When GeSi3O8 (space group C2/m, No. 12) is calculated with GGA-PBE, the calculated smallest direct gap is 3.761 eV.

We ran LDA on ZrCuSiAs (space group P4/nmm) and found that its density of states within about 0.2 eV of the Fermi level is 0.186 states/eV per atom.

We ran GGA-PBE on RbCuTe (rubidium copper telluride) (space group P4/nmm, No. 129) (+0.5% biaxial strain parallel to (001)) (remark: without LO-TO splitting) and found that its top optical phonon is 114 cm⁻¹.

We ran MEAM (force field) on Mn2CoNi (space group P4/mmm) (+2.4% shear strain between [100] and [001]) (remark: doubtful: it relaxed to a cell whose proportions differ from the given one's by over 8%) and found that its energy relative to the unstrained cell is 1.847 meV/atom and its shear stress is 2.139 GPa.

We ran GGA-PBE on TaSi3C2Ge2 (space group Cm, No. 8) and found that its density is 6.140 g/cm³, its mean distance to the nearest neighbour is 2.056 Å, its lattice constant a is 15.99 Å, its lattice constant b is 3.001 Å, its lattice constant c is 5.163 Å and its β of the conventional cell is 108.5 °.

When AgLi3Se2 (silver lithium selenide) (space group R-3m, No. 166) is calculated with r²SCAN, the hole mass (harmonic mean over directions) is 0.600 m_e.

We ran GGA-PBEsol on TiSi4C5 (space group Imm2, No. 44) and found that its energy of formation is -0.17 eV per atom.

We ran GGA-PBEsol on In4AlP5 (space group Cm) and found that its energy of formation is -0.27 eV per atom.

When hcp Cu (+2% biaxial strain parallel to (0001)) is calculated with GFN1-xTB (tight binding), the energy relative to the unstrained cell is 3.515 meV/atom and the mean in-plane stress, positive in tension is 1.718 GPa.

When CdZn3O4 (cadmium zinc oxide) (space group R3m, No. 160) is calculated with MACE-MPA-0+D3(BJ) (machine-learned potential), the shear modulus (Hill average) is 30.33 GPa, the Young's modulus (Hill average) is 83.91 GPa, the elastic constant C11 is 170.1 GPa, the elastic constant C12 is 90.86 GPa, the elastic constant C13 is 87.42 GPa and the elastic constant C33 is 209.4 GPa.

When Sb2Te3 (space group R-3m) (-1% biaxial strain in the (0001) plane) is calculated with optB88-vdW, the calculated band gap is 0.00 eV. In the lab, unstrained Sb2Te3 (tetradymite, R-3m) shows a band gap of 0.3 eV (298 K).

We ran PW91 on CdCu3O4 (cadmium copper oxide) (space group P3m1, No. 156) and found that its net moment is 0.03 μB per atom.

We ran PBE+D3(BJ) on tetragonal Bi2Pd (-1.2% uniaxial strain parallel to [110]) and found that its volume is 24.0 Å³ per atom. Experimentally, unstrained Bi2Pd (I4/mmm) has a volume of 24.46 Å³/atom (diffraction).

When GeSi5 (space group I-4m2, No. 119) is calculated with GGA-PBE, the volume is 20.9 Å³ per atom.

We ran GW (G₀W₀@PBE) on WMo3S3Te5 (space group Pm, No. 6) (at 4 GPa) and found that its calculated smallest direct gap is 1.165 eV.

We ran SevenNet-0 (machine-learned potential) on Sr2OTe (space group R-3m, No. 166) and found that its volume is 26.6 Å³ per atom.

We ran HSE06@PBE on niningerite (MgS) (-1.5% biaxial strain parallel to (001)) and found that its calculated smallest direct gap is 4.848 eV.

We ran GGA-PBEsol on InAlPAs (space group R3m, No. 160) and found that its calculated band gap is 0.75 eV.

We ran LDA on NiAs-type TiTe and found that its volume is 20.2 Å³ per atom. When it is measured, the volume is 20.34 Å³/atom (diffraction).

When Li2InBi intermetallic (space group Fm-3m, No. 225) (at 2 GPa) is calculated with PET-OMat-S (machine-learned potential), the longitudinal speed of sound in a polycrystal is 3.264 km/s, the transverse speed of sound in a polycrystal is 1.762 km/s and the elastic Debye temperature is 211.9 K.

When W7Nb intermetallic (space group P-4m2, No. 115) is calculated with GGA-PBE (remark: doubtful), the density of states within about 0.2 eV of the Fermi level is 0.463 states/eV per atom.

When zinc-blende CdS (space group F-43m, No. 216) is calculated with TPSS (remark: without LO-TO splitting), the top optical phonon is 219 cm⁻¹. In the lab, CdS (F-43m) shows a highest zone-centre phonon of 246 cm⁻¹ (film, 4.1 nm, 100 K, in situ resonant Raman).

We ran PET-OMat-S (machine-learned potential) on Hf2ZrMoN4 (hafnium zirconium molybdenum nitride) (space group P3m1, No. 156) (+1% biaxial strain parallel to (0001)) and found that its volume is 11.9 Å³ per atom.

We ran HSE on HfMo2TiO8 (space group P2/m) (+0.5% uniaxial strain along [001]) and found that its largest spin moment on one atom is 1.071 μB.